triclinic MnIn2S2Se2 (P1), lattice fixed to that of MnGa2S2Se2; r²SCAN+rVV10; largest local spin magnetic moment μ_spin 4.227 μB
cubic Laves phase ZrCo2, uniaxially strained by +1.6% along [001]; SevenNet-0 (machine-learned potential); cell volume per atom 13.9 Å^3/atom; vs expt.: unstrained ZrCo2 (Fd-3m): volume 13.89 Å³/atom (diffraction)